DFT results

CsSbSr (P4/nmm) by HSE06+D3 => cell volume per atom 44.8 Å^3/atom
VAg6Al2 (I4/mmm) by r²SCAN => cell volume per atom 16.3 Å^3/atom
FeNiSb6 (Pn-3) by r2SCANh => cell volume per atom 23.2 Å^3/atom
CuN12Sc7Zr4 (R-3m) by r²SCAN => cell volume per atom 11.9 Å^3/atom
Cs2Cd3S4 (Ibam) by r²SCAN => cell volume per atom 30.4 Å^3/atom
MgTiOsIr (F-43m) by r²SCAN => cell volume per atom 14.6 Å^3/atom
monoclinic ferroelectric P2S6Sn2 by r2SCAN+rVV10 => cell volume per atom 23.4 Å^3/atom [expt.: volume = 22.86 Å³/atom (diffraction)]
GaSe4SiTm2 (P-3m1) by HSE => cell volume per atom 27.8 Å^3/atom
ScWO4Cl (P4/nmm) by r²SCAN => cell volume per atom 17.9 Å^3/atom
Ca8In2O11 (C2/m) by r²SCAN => cell volume per atom 13.4 Å^3/atom
O4SrTlV (P212121) by r²SCAN => cell volume per atom 15.9 Å^3/atom [expt.: volume = 15.83 Å³/atom (diffraction)]
Hf5N10Y4 (C2/m) by r²SCAN => cell volume per atom 13.4 Å^3/atom
InNb2S4 (R-3m) by r2SCAN+rVV10 => cell volume per atom 19.9 Å^3/atom
Ni2SbZr (Pmma) by r²SCAN => cell volume per atom 16.4 Å^3/atom
LuNi (Pnma) by r²SCAN => cell volume per atom 18.5 Å^3/atom
Ga3S3Si4 (P3m1) by r2SCAN+rVV10 => cell volume per atom 21.2 Å^3/atom